{"formula": "Mg4NbPN6", "sg": "Cm", "case": "cell parameters taken from Mg4AsPN6", "xc": "HSE06", "calculated energy band gap [eV]": 3.6}
{"formula": "zinc-blende cuprous iodide", "xc": "LDA", "average volume per atom [A^3/atom]": 26, "experimental value": "volume 27.74 Å³/atom (diffraction)"}